| compound | space group | theory | Debye temperature derived from elastic moduli [K] | measured |
|---|---|---|---|---|
| TiAlNb2C4 | C2/m | GGA-PBEsol | 824.9 | - |
| LaRu2B2 | Fddd | GGA-PBEsol | 363.1 | LaRu2B2 (LaRu2B2-type orthorhombic, F222): Debye temperature = 343 K (ceramic, calorimetric, heat capacity) |
| Sr2N2Cl | C2/c | GGA-PBEsol | 305.2 | - |
| Zr3SnSi | Cmmm | MACE-MPA-0 (machine-learned potential) | 388.4 | - |
| ZrSe | Cmcm | HSE06 hybrid DFT | 405.6 | - |
| CaMgCu | P21/c | GGA-PBEsol | 286.6 | - |
| Sr2NiF6 | P-3m1 | GGA-PBEsol | 389.8 | - |
| SrCaRhAgN | Pmmm | BEEF-vdW | 295.4 | - |